crystal & symmetry & method & remark & net moment [μB per atom] & observed \\
\hline
Ca₂Ni₃Ru₃B₄ & Imm2 & r²SCAN & - & 0.00 & - \\
ScBe₂Si₂ & P3̄m1 & r²SCAN & - & 0.00 & - \\
Ca₂YNbO₆ & P2₁/c & r2SCANh & - & 0.00 & - \\
SbTeI & Pnma & r²SCAN & - & 0.00 & - \\
BiCdTe₂Br & C2/m & r2SCAN+rVV10 & - & 0.00 & - \\
Li₂Cu(CN)₃ & P3m1 & r²SCAN & - & 0.00 & - \\
Gd₅Au₁₀Cd₃In₂ & I4/mmm & r²SCAN & - & 1.83 & - \\
CaUMoO₆ & P1̄ & r2SCAN+U & - & 0.22 & - \\
YFe₃Co₂ & Imm2 & r²SCAN & - & 1.84 & - \\
RhGeAs & Pmn2₁ & r²SCAN & - & 0.00 & - \\
CoIrGe₂ & P2₁/m & r²SCAN & - & 0.00 & - \\
Ba₂ZnReO₆ & Fm3̄m & r²SCAN & - & 0.10 & net moment = 0.024 μB/atom (roughly, the net moment of a canted ferromagnet, at 2 K, by SQUID magnetometry, on a polycrystal) \\
NiPdO₂ & R3̄m & r²SCAN & - & 0.00 & - \\
Sr₅Mn₅Zn₄Ge₁₀ & I4̄ & r²SCAN & - & 0.86 & - \\
Na3PO4 & Pmn21 & r²SCAN & - & 0.00 & - \\
Ti₂O₃ & Fddd & r²SCAN & the magnetic order is undecided & 0.13 & - \\
CaIn2Bi2 & P63/mmc & r2SCAN+rVV10 & - & 0.00 & - \\
Ti₇F₂₇ & C2 & r2SCANh & - & 0.03 & - \\
Tl₂Hg₆Te₇ & P4₂nm & r²SCAN & - & 0.00 & - \\
Na₂BaCoV₂O₈ & P3̄ & r2SCAN+U & the magnetic order is undecided & 0.21 & - \\
La₄C₂Cl₅ & P2/m & r2SCAN+rVV10 & - & 0.00 & - \\
Na3ScCl6 & P21/c & r²SCAN & - & 0.00 & - \\
AlSBr & P3m1 & r2SCAN+rVV10 & - & 0.00 & - \\
Pb₂Th₃O₈ & P4/mmm & r²SCAN & - & 0.00 & - \\